Computed values

Formula, Symmetry, System, expt., Theory, Remark, Result
CrMoCN, P3m1, -, -, HSE06, -, computed bandgap 0.00 eV
HfMoCN, P3m1, (0001) plane strained biaxially by -3.6%, -, PBEsol, -, electronic density of states near the Fermi level (within about 0.2 eV) 0.566 states/eV per atom; mean carrier speed at the Fermi energy 3.574 10⁵ m/s; strain energy 37.77 meV atom⁻¹; mean in-plane stress (negative in compression) -16.53 GPa
Cd3ZnSe3Te, P3m1, -, -, PBE, -, effective mass of electrons 0.07 m_0
Li2TiF6, P42/mnm, "-4.5% biaxial strain in the (001) plane, other dimensions held", -, PBEsol, -, ⟨d_NN⟩ 1.867 Å; shortest bond length from Ti to its first coordination sphere 1.849 Å; maximum distance from Ti to its first-shell neighbors 1.866 Å
SnSi4Ge5, R3m, (11-20) plane strained biaxially by -1%, -, MACE-MPA-0 (machine-learned potential), -, strain energy 2.119 meV atom⁻¹; mean in-plane stress (negative in compression) -1.484 GPa
Ti2SO, Imm2, +2% [100] uniaxial strain, -, MACE-MPA-0 (machine-learned potential), -, strain energy 3.544 meV atom⁻¹; axial stress under uniaxial loading (tensile positive) 4.143 GPa
Fe2CoCu, I4/mmm, -, -, BLYP, -, magnetic moment 1.65 μB/atom
Lu2YN3, Immm, -, -, PBE, doubtful: the gap is so narrow that the bands may be inverted, effective mass of electrons 0.16 m_0
Cu2InAlS4, I-4, -, -, PBE+D3(BJ), -, V/N 19.7 Å^3/atom
2H-silicon carbide, P63mc, (10-10) plane strained biaxially by +2.4%, unstrained SiC (P63mc): volume 10.34 Å³/atom (diffraction), MS2, -, V/N 10.8 Å^3/atom
LiGaSSe, P3m1, (0001) plane strained biaxially by -2%, -, LDA, -, V/N 19.3 Å^3/atom
InLiO, P4/mmm, (001) plane strained biaxially by +0.5%, -, r2SCAN, -, electronic density of states near the Fermi level (within about 0.2 eV) 0.128 states/eV per atom; strain energy 0.352 meV atom⁻¹; mean in-plane stress (negative in compression) 0.811 GPa
PdAg3, P-6m2, -, -, r2SCAN+rVV10, -, Debye temperature Θ_D from the average sound velocity 255.3 K
NaVS2, P-3m1, -, -, AM05, -, electronic density of states near the Fermi level (within about 0.2 eV) 1.064 states/eV per atom; mean carrier speed at the Fermi energy 0.863 10⁵ m/s; spin polarization around the Fermi energy 96.56 %; highest spin moment of any atom 1.812 Bohr magnetons
chalcopyrite copper aluminum disulfide, -, with the lattice vectors of CuGaS2, "unstrained CuAlS2 (chalcopyrite, I-42d): band gap 3.49 eV (300 K, direct, electroreflectance)", PBEsol0, -, computed bandgap 3.70 eV
B2 TiRu, Pm-3m, "+2.4% strain along [110], no Poisson relaxation", -, PW91, -, electronic density of states near the Fermi level (within about 0.2 eV) 0.266 states/eV per atom; mean carrier speed at the Fermi energy 6.765 10⁵ m/s; strain energy 7.201 meV atom⁻¹; axial stress under uniaxial loading (tensile positive) 7.734 GPa